{"formula": "trigonal BaCd2P2", "sg": "P-3m1", "xc": "DFT (PBE)", "crystal density [g/cm³]": 5.370, "⟨d_NN⟩ [angstrom]": 2.807, "length of lattice vector a [angstrom]": 4.457, "c-axis length [angstrom]": 7.622, "average distance from the P site to its 4 nearest neighbors [angstrom]": 2.712, "experimental value": "a = 4.402 Å (powder, Guinier X-ray diffraction)"}
{"formula": "tetragonal Pd2NiSi6", "sg": "I4/mmm", "xc": "PET-OMat-S (machine-learned potential)", "minimum optical phonon frequency ω_min at the Γ point (imaginary modes negative) [1/cm]": 65.00}
{"formula": "triclinic ordered Sn0.5Ge0.5S1.5Se0.5", "sg": "P1", "xc": "DFT-LDA", "remark": "without LO-TO splitting", "maximum zone-center phonon frequency (no LO-TO splitting) [1/cm]": 381}
{"formula": "gamma-trigermanium tetranitride", "xc": "hybrid DFT (HSE06)", "calculated VBM–CBM gap [eV]": 3.46}